2H-silicon carbide (#186), uniaxially strained by -2.25% along [11-20] by GFN1-xTB (tight binding) => atomic volume 11.2 A^3/atom [experiment: unstrained SiC (P63mc): volume = 10.34 Å³/atom (diffraction)]